With HSE06, we obtain for PbTh$_{3}$O$_{8}$ (space group I$\bar{4}$3m, #217) a calculated energy gap of 2.80 eV. With r2SCAN+U, we obtain for MnFe$_{2}$GaO$_{6}$ (space group P$\bar{1}$, #2) a calculated energy gap of 1.12 eV. Calculations on Li$_{2}$GdSiO$_{3}$N (space group Cm, #8) with r2SCAN yield a calculated energy gap of 3.53 eV. With an optimally tuned hybrid with spin-orbit coupling, we obtain for Na$_{3}$TlLa$_{3}$YSe$_{8}$ (space group R$\bar{3}$m, #166) a calculated energy gap of 2.44 eV. With r2SCAN+U, we obtain for Y$_{2}$MnV$_{2}$Si$_{3}$O$_{12}$ (space group I4$_{1}$/acd, #142) a calculated energy gap of 1.30 eV. With HSE06, we obtain for Ba$_{2}$BiNbO$_{6}$ (space group R$\bar{3}$, #148) a calculated energy gap of 3.17 eV. Experimentally, Ba2BiNbO6 (double perovskite, R-3) has a band gap of 2.8 eV (film, 300 K, UV-vis-NIR absorption). With DD-RSH-CAM with spin-orbit coupling, we obtain for InAl4N5 (space group P21) a calculated energy gap of 4.81 eV. Experiment gives Al0.8In0.2N (alloy, P63mc) a band gap of 4.24 eV (film, along c, 300 K, spectroscopic ellipsometry). With HSE06, we obtain for La4Fe2GaAlO12 (space group R32) a calculated energy gap of 3.89 eV. With HSE06, we obtain for Ba$_{2}$SnB$_{6}$O$_{6}$S$_{6}$ (space group R$\bar{3}$, #148) a calculated energy gap of 3.34 eV. With r2SCAN, we obtain for K$_{2}$Ca$_{9}$Ni$_{6}$Ru$_{18}$P$_{24}$ (space group Cmm2, #35) a calculated energy gap of 0.00 eV. Calculations on Fe2GaSb (space group P-6m2) with r2SCAN yield a calculated energy gap of 0.00 eV. With r2SCAN+U, we obtain for pyrochlore lanthanum dititanate (space group Fd$\bar{3}$m, #227) a calculated energy gap of 3.42 eV. In experiments on La2Ti2O7 (P21), the optical gap is 4.0 eV. Calculations on K2S (space group P-6) with HSE06 yield a calculated energy gap of 3.09 eV. Calculations on Ag$_{3}$CuAl$_{4}$Si$_{4}$S$_{16}$ (space group P$\bar{4}$, #81) with HSE06 yield a calculated energy gap of 3.88 eV. Calculations on K2TlIn3O6 (space group C2/m) with HSE06 yield a calculated energy gap of 2.90 eV. With r2SCAN, we obtain for B11C12N9 (space group Fmm2) a calculated energy gap of 0.98 eV. With r2SCAN+rVV10, we obtain for HgBeO$_{2}$ (space group P$\bar{1}$, #2) a calculated energy gap of 1.38 eV. With HSE06, we obtain for Mg4Se3S (space group Pm-3m) a calculated energy gap of 2.82 eV. With HSE06, we obtain for Ti3SnO8 (space group C2/m) a calculated energy gap of 4.04 eV. Calculations on LaSm$_{2}$Co (space group Pnma, #62) with r2SCAN (remark: 4f levels left out) yield a calculated energy gap of 0.00 eV. With r2SCAN, we obtain for Tm$_{3}$YS$_{6}$ (space group R3, #146) (remark: 4f levels left out) a calculated energy gap of 2.90 eV. With HSE06, we obtain for zuktamrurite (iron diphosphide) a calculated energy gap of 1.56 eV. Experimentally, it has a band gap of 0.4 eV (C18). Calculations on TlTa$_{4}$Sb$_{11}$O$_{32}$ (space group P1, #1) with G0W0 with spin-orbit coupling yield a calculated energy gap of 2.92 eV. Calculations on Ni$_{9}$Sn$_{4}$Te$_{8}$ (space group P6$_{3}$/mmc, #194) with LDA yield a calculated energy gap of 0.00 eV. Calculations on HfSnO$_{3}$ (space group R$\bar{3}$, #148) with r2SCAN+rVV10 yield a calculated energy gap of 2.45 eV. Calculations on Lu$_{3}$Th$_{7}$Pt$_{7}$Au$_{3}$Pb$_{7}$Sn$_{3}$ (space group R3m, #160) with r2SCAN+rVV10 (remark: without spin-orbit coupling) yield a calculated energy gap of 0.12 eV. Calculations on strontium hexagallate (space group P6$_{3}$/mmc, #194) with HSE06 yield a calculated energy gap of 4.04 eV. With r2SCAN+rVV10, we obtain for SrGaSbO (space group P63mc) a calculated energy gap of 1.37 eV. With r2SCAN, we obtain for BCuPd2 (space group Pnma, #62) a calculated energy gap of 0.00 eV. With DD-RSH-CAM with spin-orbit coupling, we obtain for Bi12SnO20 (space group I23) a calculated energy gap of 3.85 eV. Experimentally, it has a band gap of 2.86 eV (powder, 295 K, diffuse reflectance). With HSE06, we obtain for CsSc$_{2}$AsSe$_{2}$ (space group P6$_{3}$/mmc, #194) a calculated energy gap of 0.84 eV. With r2SCAN, we obtain for sodium germanate (space group Cc, #9) a calculated energy gap of 3.52 eV.